First-principles data

DFT (PBEsol) run on TiIrBi (F-43m) (remark: doubtful: two programs disagree under PBEsol) finished: average electron effective mass = 0.20 m0
hybrid DFT (HSE06) run on MgAu2ZnSn (#156) finished: calculated VBM–CBM gap = 0.00 eV
PET-OMAD-S (machine-learned potential) run on chalcopyrite ZnGeAs2 (#122), (001) biaxial strain, ε = +1.2% finished: lowest optical phonon frequency at Γ (imaginary shown as negative) = 68.61 cm-1
PBEsol+SOC run on W2HfSi2C5 (#156) finished: near-Fermi-level density of states (DOS, window half-width ≈ 0.2 eV) = 0.516 states/eV per atom
hybrid DFT (HSE06) run on BaAuSi3 (#107) finished: mean atomic volume = 20.4 Å^3/atom
r2SCAN+D3(BJ) run on Se (#154) finished: relative energy E_rel (reference: P3121 structure) = 18.95 meV per atom
DFT (r2SCAN) run on A15 V3Ga, [110]–[001] shear strain: +1.8% finished: lowest optical phonon frequency at Γ (imaginary shown as negative) = 83.79 cm-1
r2SCANh run on CaMo2O4 (#141), uniaxial ε_[100] = +3.6%, ε⊥ = 0 finished: net magnetic moment μ = 0.00 μB/atom
DFT (r2SCAN) run on Na2BeGeSe3S (P1), -0.75% biaxial strain in the (001) plane finished: static dielectric constant ε0 = 9.2
r2SCAN+rVV10 run on MnNi5 (#65), [100]–[010] shear strain: +1.12% finished: net magnetic moment μ = 1.17 μB/atom
MACE-MPA-0 (machine-learned potential) run on Cu3In2Ge (#191), in the unit cell of Ni3In2Ge finished: lowest optical phonon frequency at Γ (imaginary shown as negative) = 23.14 cm-1
MACE-MPA-0+D3(BJ) (machine-learned potential) run on SiSbTe3 (#148) finished: enthalpy of formation = -0.09 eV atom⁻¹
evGW0@r2SCAN run on BaNiF6 (#148) finished: calculated Eg (direct) = 6.176 eV
r2SCAN+D3(BJ) run on alpha-As2Te3, (001) biaxial strain, ε = +2% finished: calculated Eg (direct) = 0.586 eV [expt.: unstrained As2Te3 (C2/m): band gap 1.0 eV (298 K)]
SG4 run on ordered MgCd1.5Zn0.5Sc (#115) finished: near-Fermi-level density of states (DOS, window half-width ≈ 0.2 eV) = 0.375 states/eV per atom
DFT (PBEsol) run on zinc-blende InSb (F-43m), +2.4% uniaxial strain along [110] (remark: doubtful: the gap is so narrow that the bands may be crossed or inverted) finished: calculated Eg (direct) = 0.033 eV [expt.: unstrained InSb (sphalerite, F-43m): band gap 0.18 eV (at Γ)]
DFT (r2SCAN) run on Ga4In2PSb5 (P3m1), +1.2% biaxial strain in the (11-20) plane finished: lowest optical phonon frequency at Γ (imaginary shown as negative) = 27.33 cm-1
DFT (PBEsol) run on InGa6P7 (R3m) finished: c13 = 40.06 GPa, c33 = 168.2 GPa, c44 = 42.75 GPa, ν (Hill average) = 0.251, Vickers hardness predicted by an empirical model = 7.334 GPa, polycrystalline P-wave velocity = 5.847 km s⁻¹
hybrid DFT (HSE06) run on MgZn2Ge3 (#65) finished: calculated VBM–CBM gap = 0.00 eV
MN12-SX run on ScTaO4 (#109) finished: calculated VBM–CBM gap = 5.04 eV
DFT (PBEsol) run on TiSe2 (#60) finished: mean atomic volume = 21.0 Å^3/atom [expt.: TiSe2 (P-3m1): volume 21.80 Å³/atom (diffraction)]
DFT-LDA run on NaCl (#63) finished: mean atomic volume = 20.9 Å^3/atom [expt.: NaCl (Fm-3m): volume 22.43 Å³/atom (298 K, diffraction)]
hybrid DFT (HSE06) run on Ta2SiC (#194) finished: incompressibility = 242 GPa
optB86b-vdW run on GeNb2SiSb2 (P-4m2) finished: mean atomic volume = 18.8 Å^3/atom